PBE+D3(BJ) predicts that HfS<sub>4</sub>Sn [No. 164] (-0.8% biaxial strain in the (0001) plane) has a min. optical phonon freq. at Γ (imag. as negative) of 25.61 cm⁻¹.
PET-OMat-S (machine-learned potential) gives Co<sub>2</sub>MoRu<sub>4</sub>W [No. 187] (+1% biaxial strain in the (0001) plane) an average volume per atom of 13.9 Å³/atom.
DFT-PBEsol predicts that Ag3Cu3Sn2 [Pmm2] (-2% biaxial strain in the (001) plane) has a N(E) within ~0.2 eV of E<sub>F</sub> of 0.275 states/eV per atom and an average in-plane stress (tensile positive) of -2.627 GPa.
HSE06@PBE gives FK [No. 225] (at 7.5 GPa) a calculated E<sub>g</sub> of 9.21 eV. Measurements on FK (rock-salt, Fm-3m) at ambient pressure find a band gap of 11.0 eV (approximate).
revTPSS gives HoAs [Fm-3m] (+1.5% biaxial strain in the (110) plane) (remark: not the ground state; doubtful) a N(E) within ~0.2 eV of E<sub>F</sub> of 0.488 states/eV per atom and a spin polarisation near the Fermi level of -64.73 %.
PET-MAD-S 1.6 (machine-learned potential) gives BaSb<sub>2</sub> [No. 11] (remark: doubtful: it relaxed to a cell whose proportions differ from the given one's by over 8%) an average volume per atom of 36.2 Å³/atom.
DFT-PBEsol predicts that In2TlScBr6 [Fm-3m] (at 8 GPa) has an average volume per atom of 28.8 Å³/atom.
DFT (LDA) predicts that 2H-GaS (+4.5% biaxial strain in the (0001) plane) has an average volume per atom of 21.9 Å³/atom. In the lab, unstrained GaS (P63/mmc) shows a volume of 21.57 Å³/atom (diffraction).
vdW-DF-cx gives Mo2PtAg [Pmm2] (remark: doubtful: it includes the strain energy of another functional's geometry) a formation energy of 0.11 eV per atom.
DFT-PBEsol gives CGeSi<sub>2</sub> [No. 31] (-0.75% biaxial strain in the (001) plane) a lattice parameter along the a axis of 3.274 Å, a cell length b of 6.351 Å, a c lattice constant of 5.594 Å, a crystal density of 4.021 g cm⁻³, a mean NN distance of 2.023 Å and a smallest first-neighbour distance of carbon of 1.911 Å.
DFT (LDA) predicts that Co<sub>2</sub>InSb [No. 4] (+1.5% uniaxial strain along [001]) has a calculated E<sub>g</sub> of 0.00 eV.
WC gives Cd2SnMgO4 [P4mm] (at 7.5 GPa) a calculated smallest valence-to-conduction band gap at the same k-point of 1.031 eV.